Calculated properties

Compound & Symmetry & System & Theory & Remark & Result & experiment \\
\hline
Hf2PbSiO8 & I-4m2 & - & revPBE & - & mean atomic volume 12.9 Å³/atom & - \\
Hf₂ZrTiN₄ & Cm, No. 8 & - & rSCAN & doubtful: it includes the strain energy of another functional's geometry & enthalpy of formation -1.99 eV per atom & - \\
Bi2Te3 & R-3m & - & GW (G₀W₀@PBE) & - & calculated Eg 0.48 eV & band gap = 0.15 eV (300 K) \\
NbZrTi2O8 & P-4m2 & - & GGA-PBEsol & - & mean atomic volume 10.2 Å³/atom & - \\
simple cubic Sb & - & - & PET-MAD-S 1.6 (machine-learned potential) & - & largest normal-mode wavenumber at the simulation cell's Brillouin-zone center 58.77 1/cm & - \\
TiPtNi & Imm2 & - & GGA-PBE & - & DOS within ~0.2 eV of EF 0.683 states/eV per atom; average vF 3.189 10⁵ m/s & - \\
CuF & P6₃/mmc, No. 194 & - & GGA-PBEsol & - & density ρ 5.115 g/cm³; ⟨dNN⟩ 2.022 Å; a-axis length 3.502 Å; cell length c 5.047 Å; average of the 4 shortest interatomic distances from the Cu site 2.147 Å & - \\
Al₂PAs & Cm, No. 8 & +1.6% biaxial strain in the (001) plane & GGA-PBE & - & harmonic average of the effective mass of holes over crystal directions 0.288 mₑ; energy relative to the unstrained structure 5.689 meV per atom; average in-plane normal stress (+ tensile, − compressive) 2.540 GPa & - \\
ZrNbCN & P4mm, No. 99 & +3% uniaxial strain along [001], other dimensions held & MACE-MPA-0 (machine-learned potential) & - & energy relative to the unstrained structure 14.31 meV per atom; uniaxial normal stress (compression negative) 11.72 GPa & - \\
ScGaO₃ & R3c, No. 161 & +2% biaxial strain in the (0001) plane, other dimensions held & GGA-PBE & doubtful & energy relative to the unstrained structure 11.29 meV per atom & - \\
Cu₂SeI₂ & Pmmm, No. 47 & on the lattice of Cu2SeBr2 & rev-vdW-DF2 & - & ⟨dNN⟩ 2.389 Å; average of the 2 shortest interatomic distances from the I site 2.486 Å & - \\
Pt₂Si₃ & P6₃/mmc, No. 194 & +2.4% biaxial strain in the (0001) plane & r²SCAN & - & mean atomic volume 16.5 Å³/atom & - \\
Co₂GePd₂Si₅ & P4mm, No. 99 & - & LDA & - & calculated Eg 0.00 eV & - \\
CdZnTe₂ & P3m1, No. 156 & +1.5% biaxial strain in the (0001) plane, other dimensions held & PBEsol+D3 & - & harmonic average of the effective mass of holes over crystal directions 0.214 mₑ; energy relative to the unstrained structure 4.929 meV per atom; average in-plane normal stress (+ tensile, − compressive) 1.667 GPa & - \\
PdAgCu₂ & P4/mmm, No. 123 & - & GGA-PBEsol & - & DOS within ~0.2 eV of EF 0.289 states/eV per atom & - \\
BiSbTe₃ & C2, No. 5 & - & SevenNet-l3i5 (machine-learned potential) & doubtful: it relaxed to a cell whose proportions differ from the given one's by over 8% & mean atomic volume 37.0 Å³/atom & - \\
Ca₂SbTaO₆ & P4/mmm, No. 123 & - & r²SCAN & - & mean atomic volume 13.9 Å³/atom & - \\
HgTiO3 & R-3c & -1% uniaxial strain along [1-100] & GGA-PBEsol & - & mean atomic volume 11.3 Å³/atom & - \\
InGa2N3 & I-4m2 & -1% uniaxial strain along [001] & PET-OMat-S (machine-learned potential) & without LO-TO splitting & highest-frequency Γ mode without LO–TO splitting 617 1/cm & - \\
Bi₂Se₃ & Pnma, No. 62 & +1% biaxial strain in the (100) plane & CHGNet 0.3.0+D3(BJ) (machine-learned potential) & - & mean atomic volume 26.4 Å³/atom & unstrained Bi2Se3 (Pnma): volume = 28.11 Å³/atom (diffraction) \\
SnGeBi₂Sb₂Se₈ & P2, No. 3 & - & MACE-MPA-0 (machine-learned potential) & without LO-TO splitting & highest-frequency Γ mode without LO–TO splitting 179 1/cm & - \\
KLaHfZrO₆ & I4̄, No. 82 & - & GGA-PBE & doubtful & electron effective mass 4.20 mₑ & - \\
HfGe3O8 & Cmmm & - & r²SCAN+rVV10 & - & mean atomic volume 10.1 Å³/atom & - \\
Ti2TaNbAl12 & Pmmm & +2% uniaxial strain along [100] & r²SCAN & - & DOS within ~0.4 eV of EF 0.295 states/eV per atom; energy relative to the unstrained structure 3.870 meV per atom; uniaxial normal stress (compression negative) 3.923 GPa & - \\